Calculated properties

1. 2H-VS2 (space group P63/mmc): DFT-LDA (remark: doubtful; without LO-TO splitting) highest Γ-point phonon frequency 453 cm⁻¹; vs experiment: VS2 (P-3m1): highest zone-centre phonon 390 cm⁻¹ (powder, 5 K, far-infrared absorption in a CsI pellet)
2. CrMn2Ni (space group Fm-3m, #225), +1.2% isotropic strain within the (001) plane: GGA-PBEsol (remark: doubtful; without LO-TO splitting) highest Γ-point phonon frequency 260 cm⁻¹